Computed values

[DFT-HSE06] Ir-In compound IrIn3 (Pnma, no. 62), (110)-oriented surface, 13.9 Å film: theoretical energy gap = 0.00 eV [expt.: bulk IrIn3 (P42/mnm): band gap 0 eV (metallic, no gap)]
[DFT-PBEsol] Pd-Au-Cu-In compound PdAu3Cu2In3 (P-62m, no. 189), (10-10)-oriented surface, 6.6 Å film: surface energy σ = 1.12 J m-2
[BEEF-vdW] Ru-Rh-Co compound RuRhCo (P3m1, no. 156): density of states N(E) averaged over approximately E_F ± 0.4 eV = 1.309 states/eV per atom, spin polarisation in the vicinity of the Fermi level = -10.92 %, maximum spin magnetic moment on a single atom = 1.499 Bohr magnetons
[HISS] TaAs2 (C2/m), (010) surface, 6.7 Å film: theoretical energy gap = 0.00 eV
[DFT-r2SCAN] orthorhombic CdSnO3, substitutional Se on the O site (Se_O) (3-fold site), 4.17% Se: theoretical largest gap near E_F = 0.907 eV, theoretical energy separation between the highest filled and lowest empty states = 0.907 eV [expt.: undoped CdSnO3 (Pnma): optical gap 3.0 eV (at an unstated temperature)]
[DFT-r2SCAN] Sc3In2Te6 (C2/m), Cd substituting for In, 1 in 6: substitution energy E_sub = 0.08 eV
[DD-r2SCANH] HfSn4Se10 (hafnium tin selenide) (P-3m1, no. 164), substitutional S on the Se site (S_Se) (site 2 of 5), 2.5% S: theoretical largest gap near E_F = 1.500 eV, theoretical energy separation between the highest filled and lowest empty states = 1.500 eV
[DFT-HSE06] Ti-Ta-Mo-Rh compound TiTaMoRh (F-43m, no. 216): density of states N(E) averaged over approximately E_F ± 0.4 eV = 0.346 states/eV per atom